| formula | symmetry | functional | remark | energy of formation [eV per atom] | observed |
|---|---|---|---|---|---|
| In₂Al₃P₄As | No. 160 | WC | doubtful: it includes the strain energy of another functional's geometry | -0.4 | - |
| K3Na2AgTe3 | Amm2 | r2SCAN | - | -1.0 | - |
| double perovskite Sr₂AlTaO₆ | No. 225 | MS2 | - | -3.3 | - |
| NbPdAl | No. 107 | RPA@r2SCAN | - | -0.6 | - |
| CaAuSb | P63mc | HSE06 | doubtful: it includes the strain energy of another functional's geometry | -0.9 | - |
| Li2MgCd | Fm-3m | LDA | - | -0.2 | - |
| CrB-type SrSi | - | RPA@r2SCAN | - | -0.5 | formation enthalpy -103.4 kJ/mol (powder, 298 K, Knudsen effusion mass spectrometry and weight loss) |
| Ca₆CuAu₂Bi₃ | No. 71 | vdW-DF3-opt2 | - | -0.8 | - |
| MgCd4S2Se3 | R3m | r2SCAN+D3(BJ)-ATM | doubtful: it includes the strain energy of another functional's geometry | -0.9 | - |
| Ta₂Re₂S₇Se | No. 156 | HSE06+D3(BJ) | doubtful | -0.8 | - |
| Ga₃AlAs₃Sb | No. 160 | PET-OMat-S (machine-learned potential) | - | -0.3 | - |
| Al₄BNSb₄ | No. 160 | PBEsol+D3(BJ) | doubtful: it includes the strain energy of another functional's geometry | 0.2 | - |
| Zr2AgIn | Cmmm | MS0 | - | -0.3 | - |
| CaRh2B2 | Fddd | r2SCAN | - | -0.7 | - |
| GaVO4 | Cmcm | LDA | doubtful: it includes the strain energy of another functional's geometry | -2.4 | - |
| In₃Ga₂AsSb₄ | No. 160 | HSE06 | - | -0.2 | - |
| PdCd | No. 62 | LDA | - | -0.4 | - |
| Ba₄CoCuAg₂N₂ | No. 139 | BEEF-vdW | - | -0.3 | - |
| LiGaTe2 | I4/mcm | PBEsol | - | -0.5 | - |
| Ta₂PdSi₂ | No. 71 | HSE06 | - | -0.7 | - |
| TiNH | No. 216 | HSE06 | - | -0.9 | - |
| PbSnTe2 | R-3m | PET-OMAD-S (machine-learned potential) | - | -0.3 | - |
| cubic MnZrF6 | Fm-3m | PBEsol | - | -3.2 | - |
| LiTaN2 | I-42d | LAK | - | -1.3 | - |